When Li2Ge5 (space group P4/mbm, no. 127) is calculated with PET-OMAD-S (machine-learned potential), the atomic volume is 16.3 Å3/atom.
We ran DFT-PBEsol on ordered Mg0.4Zn0.6O (space group R3m, no. 160) (biaxially strained by +1.6% in the (0001) plane) and found that its atomic volume is 12.1 Å3/atom.
We ran LAK on antifluorite Rb2S (space group Fm-3m) and found that its atomic volume is 39.1 Å3/atom. Measurements on it find a volume of 37.31 Å³/atom (diffraction).
We ran DFT-PBEsol on ordered SnSe0.5Te0.5 (space group R-3m, no. 166) and found that its atomic volume is 28.6 Å3/atom.
When Y2O2Se (yttrium oxyselenide) (space group I4/mmm, no. 139) is calculated with DFT-PBEsol, the atomic volume is 17.1 Å3/atom.
When Fe6SnGe2Si3 (space group P3m1) (+2.4% uniaxial strain along [0001]) is calculated with DFT-PBEsol, the atomic volume is 13.7 Å3/atom.
When Mg2AsI (space group R3m) (at 2 GPa) is calculated with DFT-PBE, the atomic volume is 30.2 Å3/atom.
When ScAlO3 (scandium orthoaluminate) (space group Cm, no. 8) is calculated with DFT-r2SCAN, the atomic volume is 10.7 Å3/atom. When ScAlO3 (Pnma) is measured, the volume is 9.30 Å³/atom (293 K, diffraction).